First-principles data

FePd6Zn5 in C2/m, (100) surface, 13.0 Å film by HSE (remark: doubtful: it includes the strain energy of another functional's geometry) → surface energy 1.24 J/m2
Yb4Rh7Sb6 in Im-3m by GGA-PBEsol → density of states N(E) averaged over approximately E_F ± 0.4 eV 3.949 states/eV per atom
monoclinic Hg2CdTe3 in Cc, #9, (010) facet, 13.8 Å thick by PBEsol+D3 → E_vac − E_CBM 4.33 eV
orthorhombic Ga3Cu3Ti2Hf in Amm2, #38 by PET-OMat-S (machine-learned potential) → transverse wave speed c_T in a polycrystalline solid 2.751 km s⁻¹, Debye temperature from elastic wave velocities 368.4 K
hexagonal AlZnLa3S7 in P63, #173, Ca on the La site, 1-in-12 replacement by HSE → calculated widest DOS gap near the Fermi level E_F 3.290 eV, calculated occupied-unoccupied gap 0.000 eV
trigonal Ni2RhTe6 in P-31m, #162 by r²SCAN → volume per atom 24.2 Å3/atom
Cu3Au-type Ni3Mn by vdW-DF-cx → max. atomic spin moment m_s 3.143 μB; vs observed: ordered moment 3.5 μB (for Mn, roughly)
CsMo3S3 in P63/m, (0001) surface, 8.8 Å film by LDA → calculated lowest direct bandgap 0.173 eV